intermetallic Hf3Co2Ga4 (space group P3, no. 143), neutral Hf-on-Ga antisite defect (12-fold site), 27 atoms per supercell; r²SCAN; mean outward shift of the defect site's first shell of neighbours 0.044 Å; largest shift of a host atom 0.127 Å
ReW3MoS9Te (space group Cm, no. 8); MACE-MPA-0 (machine-learned potential) (remark: doubtful: it includes the strain energy of another functional's geometry); formation energy -0.66 eV per atom
Hf2Zn3In (space group Fmmm), neutral Hf-on-In antisite, 36-atom cell; r²SCAN; mean outward shift of the defect site's first shell of neighbours 0.008 Å; largest shift of a host atom 0.134 Å
PbSn4S5 (lead tin sulfide) (space group I4, no. 79), (100) surface, film 9.1 angstroms in thickness; r²SCAN; surface energy 0.12 J/m²
Sr6Se2Te3S (space group Cm); PET-OMAD-S (machine-learned potential); shear modulus (Hill average) 24.84 GPa; Young's modulus (Hill average) 61.43 GPa; highest zone-centre vibration of the computed cell 195.4 cm⁻¹; energy of mixing from Sr3SeTe2 and Sr3SeS2 in the P-3m1 structure 16.59 meV/atom; Poisson's ratio (Hill average) 0.236; longitudinal speed of sound in a polycrystal 3.904 km/s
gersdorffite-P213 (nickel arsenide sulfide), neutral Ni vacancy, 24-atom supercell, referenced to the pure elements; r²SCAN; formation energy 1.89 eV
AlCu2Mn Heusler alloy (space group Fm-3m, no. 225); MACE-MPA-0 (machine-learned potential); formation energy -0.14 eV per atom
chalcopyrite silver thioaluminate, O-for-S substitution, substitution level 1/16; PBEsol; theoretical widest gap near the Fermi level 1.766 eV; theoretical gap between filled and empty levels 1.766 eV [experiment: undoped AgAlS2 (I-42d): band gap 3.13 eV (single crystal, room-temperature gap)]
Mo3NbS2Se6 (space group P3m1, no. 156), neutral Mo vacancy (site 3 of 3), 36 atoms per supercell; HSE06; density of states within about 0.4 eV of the Fermi level 0.270 states/eV per atom
intermetallic TiAg, film with its surfaces parallel to the (101) planes, about 14 Å thick, with copper in place of the outermost silver; PBEsol; theoretical band gap 0.00 eV
RbAuS2 (space group P4/mbm), (100) surface, 15.3 Å film; optB88-vdW; ionization potential 5.44 eV
intermetallic CoNi2Ga6 (space group P-3m1, no. 164), neutral He interstitial, 36 atoms per supercell; HSEsol (remark: doubtful: the cell's symmetry or starting geometry may have kept it from a lower structure); density of states within about 0.4 eV of the Fermi level 0.333 states/eV per atom